Simulation summary

Task: estimate the HSE06 hybrid DFT result for trigonal Li<sub>2</sub>ThCl<sub>6</sub> (P-31m).
Answer: computed least direct gap 6.29 eV

Q: What does r2SCAN meta-GGA give for the (010) surface of Li4Nb2O5 (Cmmm)?
A: The surface energy is 0.86 J/m2.

Q: What does r2SCAN+U give for SrTiV3O10 (P-1)?
A: The volume is 13.1 Å³/atom.

Task: estimate the r2SCAN+U, at 300 K with vibrations result for triclinic Cu<sub>7</sub>Mn<sub>11</sub>O<sub>24</sub> (P1).
Answer: volume at 300 K with vibrations by r2SCAN+U 10.58 Å³ per atom

Q: What does r2SCAN+rVV10 give for the (100) facet of tetragonal MgCdSn<sub>2</sub>P<sub>4</sub> (I-4)?
A: The ionization energy is 5.18 eV.

Task: estimate the r2SCAN meta-GGA result for the (010) facet of orthorhombic Pb<sub>2</sub>ZrS<sub>4</sub> (Pbam).
Answer: surface energy 0.20 J/m2

Q: What does r2SCAN+U+rVV10 give for tetragonal FeVSbO<sub>6</sub> (P4<sub>2</sub>nm)?
A: The largest atomic moment is 4.00 μB, the magnetisation is 0.00 T and the lead of parallel spins over the best other order is -27 meV per magnetic atom.

Task: estimate the r2SCAN+rVV10 result for the (021) facet of orthorhombic HgGeS (Pmmn).
Answer: surface energy 0.32 J/m2

Measurements on VF3 (R-3c) find a volume of 12.95 Å³/atom (diffraction).
Q: What does r2SCAN+U give for rhombohedral vanadium(III) fluoride (R-3c)?
A: The volume is 12.6 Å³/atom.

Task: estimate the r2SCAN, with independent particles result for orthorhombic Sr<sub>3</sub>Bi<sub>2</sub>O (Pbam).
Answer: film's extinction coefficient k at 193 nm 1.69 and film's refractive index n at 193 nm 1.21

Q: What does r2SCAN+rVV10 give for Ag2InGaTe4 (I-4)?
A: The lattice thermal conductivity along a at 300 K by the Boltzmann equation in r2SCAN is 1.50 W/(m K), the lattice thermal conductivity along b at 300 K by the Boltzmann equation in r2SCAN is 1.50 W/(m K), the lattice thermal conductivity along c at 300 K by the Boltzmann equation in r2SCAN is 1.42 W/(m K), the free path beyond which half of the heat is carried at 300 K by the Boltzmann equation in r2SCAN is 67.7 nm, the mean lattice thermal conductivity with one isotope of each element at 300 K by the Boltzmann equation in r2SCAN is 1.48 W/(m K) and the share of the heat-carrying phonons' scattering that is by four-phonon collisions at 300 K by the Boltzmann equation in r2SCAN is 28.7 %.

Task: estimate the r2SCAN meta-GGA result for the (110) facet of monoclinic Mn<sub>5</sub>O<sub>8</sub> (C2/m).
Answer: surface energy 1.10 J/m2

Task: estimate the r2SCAN meta-GGA result for triclinic Y<sub>4</sub>Ti<sub>3</sub>O<sub>12</sub> (P-1).
Answer: bulk modulus 183 GPa

Task: estimate the r2SCAN meta-GGA result for the (121) facet of tetragonal Sr<sub>2</sub>MnRuO<sub>6</sub> (I4/m).
Answer: work function 4.15 eV

Task: estimate the r2SCAN meta-GGA result for the (11-23) facet of rhombohedral Si<sub>2</sub>BP (R3m).
Answer: surface energy 0.96 J/m2

Experimentally, Cu2GeTe3 (phase not stated) has a formation enthalpy of -92 kJ/mol (298 K, EMF).
Task: estimate the r2SCAN meta-GGA result for orthorhombic copper germanium telluride (Imm2).
Answer: energy of formation -0.11 eV/atom

Task: estimate the anisotropic Eliashberg theory in r2SCAN result for orthorhombic Y<sub>3</sub>Se<sub>4</sub> (Cmmm).
Answer: superconducting temperature by anisotropic Eliashberg theory in r2SCAN, with any correction for spin-orbit coupling 0.1 K

Task: estimate the HSE06 hybrid DFT result for monoclinic ZnRuO<sub>4</sub> (P2/c).
Answer: computed least direct gap 1.28 eV

Q: What does r2SCAN+rVV10, at 300 K with vibrations give for Nb3Se2 (I4/mmm)?
A: The volume at 300 K with vibrations by r2SCAN is 19.72 Å³ per atom.

Task: estimate the r2SCAN meta-GGA result for orthorhombic scandium niobate (Cmcm) (element: O).
Answer: mean screening shift of O 1s 1.32 eV

Q: What does HSE06 with spin-orbit coupling give for tetragonal KAuSe<sub>2</sub> (P4/mbm)?
A: The inversion energy by HSE06 (negative if inverted) is 2.99 eV, the band gap by HSE06 with spin-orbit coupling is 1.66 eV and the topological band gap by HSE06 is 0.00 eV.

Q: What does rev-vdW-DF2 give for hexagonal Ti<sub>2</sub>Ge (P-62m)?
A: The density is 5.78 g/cm³, the energy above competing phases is 0 meV/atom and the states at Fermi level is 0.60 per eV per atom.

Task: estimate the AMSET without the carriers' screening of phonons (r2SCAN's bands fitted to HSE06's, with spin-orbit coupling) result for ZrSe2 (P-3m1).
Answer: share of polar phonons in the pure crystal's scattering of holes at 600 K 94 %, ratio of the best axis's peak power factor with holes at 600 K by AMSET to the worst axis's at that doping 1.4, peak power factor with holes at 600 K by AMSET along the best axis 9.6 μW/(cm K²), conductivity with 10¹⁹ holes per cm³ at 600 K by AMSET 36 S/cm and mobility with 10¹⁹ holes per cm³ at 600 K by AMSET 22 cm²/(V s)

Task: estimate the HSE06 hybrid DFT result for orthorhombic ordered Sn<sub>0.875</sub>Si<sub>0.125</sub>O<sub>2</sub> (Immm).
Answer: computed band gap 3.01 eV